Computed values

Task: estimate the PBE+U result for cubic lead(II) zirconate.
Answer: calculated energy band gap 2.33 eV

Q: What does DFT-PBE give for Ga$_2$Al$_3$P$_5$ (space group I-4m2, #119) (at a pressure of 6 GPa)?
A: The calculated energy band gap is 1.46 eV.

Task: estimate the B3LYP result for CdVO$_3$ (space group Cmcm, #63) (relaxed from Cmcm).
Answer: calculated energy band gap 2.99 eV

Q: What does HSE03 give for zinc-blende AlP (space group F-43m)?
A: The calculated energy band gap is 2.16 eV.
Experiment gives AlP (F-43m) a band gap of 2.45 eV (300 K, indirect absorption edge).